Calculated properties

* CuZn (space group P4/mmm): PBE+D3(BJ) calculated band gap 0.00 eV; vs measured: CuZn (Pm-3m): band gap = 0 eV (metallic, no gap)
* Cd3Tl (space group R-3m): LDA density of states within about 0.2 eV of the Fermi energy 0.339 states/eV per atom
* LiAg (space group P3m1): WC density of states within about 0.2 eV of the Fermi energy 0.325 states/eV per atom, mean carrier speed at the Fermi energy 9.797 10⁵ m/s
* MgO6Ta2 (space group P42/mnm): PBE average electron effective mass 1.57 m₀
* Ge4LaLiZn4 (space group P4mm), same cell size and shape as LiLaAu4Ge4: PBEsol calculated band gap 0.00 eV
* In3N4Sc (space group P-43m): PBEsol (remark: doubtful) low-frequency dielectric constant 12.8
* 4H-CSi (space group P63mc): r2SCAN+rVV10 (remark: doubtful: it includes the strain energy of another functional's geometry) formation energy per atom -0.36 eV atom⁻¹; vs measured: formation enthalpy = -66.6 kJ/mol (4H)
* NaO2Tl (space group R-3m): revPBE+D3(BJ) calculated Eg (direct) 0.867 eV
* CoGeNi2Si2 (space group Pm), (001) biaxial strain, ε = +3%: PBEsol unit cell dimension a 4.870 Å, b 3.299 Å, lattice parameter c 8.879 Å, ρ 7.104 g/cm³, nearest-neighbor distance averaged over all atoms 2.351 Å, d_min(Ge–first shell) 2.389 Å
* ClZr (space group F-43m): LDA DOS at the Fermi level 1.406 states/eV per atom, ΔE relative to R-3m 1028 meV per atom
* Ni2GeSi (space group Pmc21), +2.4% biaxial strain in the (001) plane: PBEsol density of states within about 0.2 eV of the Fermi energy 0.317 states/eV per atom, total energy per atom referenced to zero strain 11.02 meV per atom, average in-plane normal stress (+ tensile, − compressive) 5.674 GPa
* SnZnO2 (space group P21/m): r2SCAN+D3(BJ) formation energy per atom -1.35 eV atom⁻¹
* As2Ga5In2Sb5 (space group Cm), (100) biaxial strain, ε = +1%: PBEsol total energy per atom referenced to zero strain 1.662 meV per atom, average in-plane normal stress (+ tensile, − compressive) 0.998 GPa
* Ba3Ti2ZrO9 (space group Cmmm): revTPSS calculated band gap 2.16 eV
* C2SiTi (space group P63mc): r2SCAN average electron effective mass 0.40 m₀
* NbO8TiZr2 (space group C222): PBE (remark: doubtful) magnetic moment 0.05 μB/atom
* LiNbO4Zn (space group P4122), +1.6% axial strain along [001] at fixed cross-section: PBEsol nearest-neighbor distance averaged over all atoms 1.937 Å, d_min(Nb–first shell) 1.872 Å, largest Nb–ligand distance in the first coordination shell 2.158 Å
* AgCuAl2 (space group Cm), +0.8% uniaxial strain along [001]: PET-OMat-S (machine-learned potential) V/N 15.3 Å³/atom
* O6Pb2SnTi (space group I4mm), (001) biaxial strain, ε = +1.6%: HSEsol calculated band gap 3.44 eV
* Ga2N4ScY (space group Cm): r2SCAN formation energy per atom -1.06 eV atom⁻¹
* As4C2Nb3Ta3 (space group P-3m1): r2SCAN unit cell dimension a 3.307 Å, lattice parameter c 19.71 Å, ρ 10.19 g/cm³, nearest-neighbor distance averaged over all atoms 2.455 Å
* sphalerite (SZn), [001], [110] shear strain component = +3.6%: PBE low-frequency dielectric constant 9.4; vs measured: unstrained SZn (F-43m): static permittivity = 8.9 (300 K, oscillator fit to infrared reflectivity)
* Cs2PbSe3 (space group C2/m), at 6 GPa: GLLB-SC hole eff. mass (directional harmonic avg.) 0.414 m₀
* SSe3W2, sheet, uniaxial Δa/a0 = +3%, with a the shortest lattice vector: PBE hole eff. mass (directional harmonic avg.) 0.414 m₀, total energy per atom referenced to zero strain 9.505 meV per atom, σ2D (uniaxial, tensile positive) 3.179 N/m